First-principles data

formula, space group, system, theory, remark, result, measured
Rb2SeCl4IBr, "I4mm, No. 107", "[100], [001] shear strain component = +2.25%", DD-r2SCANH, -, calculated smallest direct gap 3.537 eV, -
TiMoNbIr, F-43m, on the lattice of TiTaNbIr, WC, -, density of states within about 0.2 eV of the Fermi level 0.679 states/eV per atom; mean Fermi velocity 2.843 10⁵ m/s, -
Y3Fe2Hg, "P4/mmm, No. 123", -, HISS, not the ground state; doubtful, bulk modulus 64 GPa, -
BaAg3Sn, "Fmm2, No. 42", -, r2SCAN, -, volume 26.1 Å³/atom, -
InGa2P3, "I-4m2, No. 119", -2.4% (001) biaxial strain, GFN1-xTB (tight binding), without LO-TO splitting, top optical phonon 363 cm-1, -
BAl3P2As2, "Pmm2, No. 25", -, PET-OMat-S (machine-learned potential), -, energy of formation -0.30 eV/atom, -
CuAg, P-6m2, -, PBEsol, -, elastic Debye temperature 283.0 K, -
hcp Co, P63/mmc, +2% uniaxial strain along [1-100], PET-OMat-S (machine-learned potential), -, volume 10.9 Å³/atom, unstrained Co (P63/mmc): volume 11.08 Å³/atom (diffraction)
In2Al3As4Sb, "R3m, No. 160", -, PBEsol, -, transverse speed of sound in a polycrystal 2.594 km/s; elastic Debye temperature 289.8 K, -
NbAuAl2, P4/mmm, -, HSE06, -, elastic constant C13 121.3 GPa; elastic constant C33 180.2 GPa; elastic constant C44 56.09 GPa; Poisson's ratio (Hill average) 0.359; longitudinal speed of sound in a polycrystal 4.892 km/s; transverse speed of sound in a polycrystal 2.296 km/s, -
NaYSe2, "R-3m, No. 166", using the NaInSe2 cell parameters, MS2, -, calculated band gap 1.89 eV, -
Ni3Cu2Ge, "Cmmm, No. 65", -, MACE-MPA-0 (machine-learned potential), -, bulk modulus 164 GPa, -
LaAg3Zn2, "P6/mmm, No. 191", using the LaPt3Zn2 cell parameters, PBEsol, -, "density of states within about 0.2 eV of the Fermi level 0.520 states/eV per atom; Drude plasma energy (mean over directions) 5.112 eV; Drude plasma energy (in the basal plane) 4.111 eV; Drude plasma energy (along c) 6.678 eV; resistivity times mean free path, ρλ (mean over directions) 11.37 10⁻¹⁶ Ω m²; resistivity times mean free path, ρλ (in the basal plane) 15.37 10⁻¹⁶ Ω m²", -
LiCo2Ge, I4/mmm, -, HSE06, -, density of states within about 0.4 eV of the Fermi level 0.260 states/eV per atom, -
RbCdIrBr5Cl, P1, -, r2SCAN, doubtful, hole mass (harmonic mean over directions) 2.500 m_e, -
CaMg2Sb2, "P-3m1, No. 164", under an applied pressure of 2 GPa, PBEsol, -, shear modulus (Hill average) 29.97 GPa; Young's modulus (Hill average) 75.12 GPa; elastic constant C11 93.81 GPa; elastic constant C12 36.56 GPa; elastic constant C13 30.25 GPa, -
La4O4TeS, "Cmmm, No. 65", "+1.6% biaxial strain parallel to (100), zero out-of-plane strain", PBEsol, -, "energy relative to the unstrained cell 5.491 meV/atom; mean in-plane stress, positive in tension 2.592 GPa", -
AlVO4, "P2/c, No. 13", -, PET-OMat-S (machine-learned potential), -, volume 9.5 Å³/atom, -
PdPtAl4, "P4/mmm, No. 123", -, r2SCAN, -, volume 17.1 Å³/atom, -
CaSb2TiO6, "R3, No. 146", -, PBEsol+U, doubtful, mean electron mass 1.51 m_e, -
Na3Ag3Sb2, "R-3m, No. 166", -, vdW-DF2, -, energy of formation -0.32 eV/atom, -
LaBiO4, I41/a, -, r2SCAN+D3(BJ), -, hole mass (harmonic mean over directions) 3.209 m_e, -
LiCa2AgCl6, "R3, No. 146", -, r2SCAN, -, lattice constant a 6.774 Å; lattice constant c 18.54 Å; density 2.756 g/cm³; mean distance to the nearest neighbour 2.620 Å, -
Ta2Nb2MoP5, "P-6m2, No. 187", -, PBEsol, -, phonon-limited resistivity at 300 K 27.9 μΩ cm, -
KAsF4, C2, -, PET-MAD-S 1.6 (machine-learned potential), -, volume 17.0 Å³/atom, -
trigonal LiNbO3, -, -, PBEsol, -, lowest optical phonon at the zone centre (negative if imaginary) 148.9 cm⁻¹; mean lattice thermal conductivity at 300 K 4.152 W/(m K); lattice thermal conductivity across the c axis at 300 K 3.731 W/(m K); lattice thermal conductivity along the c axis at 300 K 4.993 W/(m K); mean lattice thermal conductivity at 300 K with a single isotope of each element 4.158 W/(m K), "thermal conductivity 4.2 W/(m K) (trigonal, 298 K), thermal conductivity 4.5 W/(m K) (single crystal, in the basal plane, 300 K), thermal conductivity 4.4 W/(m K) (single crystal, along c, 300 K)"
SnPb3SeTe3, "R3m, No. 160", -, r2SCAN, -, volume 32.8 Å³/atom, -
CsNaCdO2, C2/m, -, MACE-MPA-0 (machine-learned potential), -, lowest optical phonon at the zone centre (negative if imaginary) 16.59 cm⁻¹, -
Ga3BP4, "R3m, No. 160", -, LDA, -, mean electron mass 0.26 m_e, -
Sc3PdC, "I4/mcm, No. 140", -, r2SCAN, -, density of states within about 0.2 eV of the Fermi level 0.935 states/eV per atom, -
LuIn3GaN5, R3m, -, PET-OMat-S (machine-learned potential), -, bulk modulus 124 GPa, -
Ca3In2As4, "C2/m, No. 12", -, PBEsol, -, volume 27.2 Å³/atom, -